Simulation summary

PdNi (112̄0) (R3̄m, #166), 8.0 Å slab / GGA-PBEsol / WF: 4.8 eV
rock-salt titanium mononitride (001), 10.5 Å slab / LDA / WF: 3.0 eV [measured: TiN (Fm-3m): work function 3.74 eV]
CsFe2As2 (I4/mmm), (101) surface, 3.6 Å film / r²SCAN / WF: 4.2 eV [measured: CsFe2As2 (122-type iron arsenide, I4/mmm): work function 1.3 eV ((001) face, photoemission spectroscopy)]
damiaoite (PtIn₂), (110) face, 4.5 Å slab / GGA-PBEsol / WF: 4.3 eV
Pt₂NiTe₃, (100) surface slab, roughly 8 angstroms thick, using the ordered phase's crystallographic axes / GGA-PBEsol / WF: 4.8 eV
Co₃Ni₂Si₁₀ (001) (C2/m, #12), 8.1 Å slab / LDA / WF: 5.1 eV
ReFe₃, (0001) surface slab, film thickness ca. 10 Å, {0001} surface in the underlying hexagonal setting, Os substitution at the outermost Fe positions / GGA-PBEsol (remark: doubtful) / WF: 5.4 eV
TiCo6Ge6 (P6/mmm), (10-11) surface, 11.4 Å film / LDA / WF: 4.8 eV
CaGa (Cmcm), (100) surface, 3.9 Å film / PW91 / WF: 1.4 eV
RuCoNi (010) (P2₁/m, #11), 3.8 Å slab / GGA-PBEsol / WF: 4.6 eV
Bi₂InSbTe₆, neutral antimony antisite on the tellurium site (Sb_{Te}) (next to 2 Bi and 1 Sb) in a sheet, supercell of 20 atoms / GGA-PBE (remark: doubtful) / WF: 5.0 eV
MgPb2 (P-6m2), (11-20) surface, 3.5 Å film / GGA-PBEsol / WF: 4.0 eV
HfSnS₂Se₂ (Pm, #6), 2D slab, 2L / LDA (remark: doubtful) / WF: 6.0 eV
Co₂PtCu (110) (Pmmm, #47), 8.4 Å slab / GGA-PBEsol / WF: 5.3 eV
antifluorite Be2B (Fm-3m), (111) surface, 10.6 Å film / GGA-PBE / WF: 4.5 eV
PtCu (112̄0) (P6̄m2, #187), 5.5 Å slab / PW91 / WF: 5.0 eV
NbSi2, (0001) film, about 9 Å thick, with Ta for the outermost Nb / r²SCAN / WF: 4.1 eV
BaCo₂As₂ (101) (I4/mmm, #139), 3.7 Å slab / r2SCAN+rVV10 (remark: doubtful) / WF: 4.1 eV
IrCoGeSi (001) (P2₁, #4), 14.1 Å slab / GGA-PBEsol / WF: 4.8 eV
WMoN2 (P-6m2), (11-20) surface, 7.1 Å film / GGA-PBE / WF: 4.5 eV
ordered Ba₀.₇₅Sr₀.₂₅ (110) (Fm3̄m, #225), 13.7 Å slab / rSCAN / WF: 2.6 eV
NaCl-type scandium phosphide (001), 8.0 Å slab / LDA / WF: 4.5 eV
NbMnP (010) (Pnma, #62), 3.6 Å slab / r²SCAN / WF: 4.3 eV
ordered Si₁.₅Ge₀.₅C (100) (I4̄m2, #119), 4.9 Å slab / GGA-PBE / WF: 5.0 eV
Zr₃Te₂S (101̄0) (R32, #155), 5.5 Å slab / GGA-PBE / WF: 3.9 eV
PdNiSi2 (Pmn21), (100) surface, 5.1 Å film / r²SCAN / WF: 4.6 eV
Mg₃Li₂Au (101̄0) (P3̄m1, #164), 4.0 Å slab / GGA-PBEsol / WF: 2.8 eV
Ru2CSi (P21), (100) surface, 8.8 Å film / GGA-PBEsol / WF: 4.4 eV
FeB-type titanium monosilicide (100), 9.8 Å slab / r²SCAN / WF: 3.0 eV
HfTiN (100) (Cmmm, #65), 13.9 Å slab / GGA-PBEsol / WF: 3.6 eV
iridium ditelluride (001) (C2/m, #12), 8.8 Å slab / r²SCAN / WF: 4.6 eV [measured: IrTe2 (P-3m1): work function 5.3 eV (single crystal, (001) face, 298 K, photoemission secondary-electron edge)]
NiZnAl₄ (100) (I422, #97), 15.1 Å slab / r2SCAN+rVV10 / WF: 4.4 eV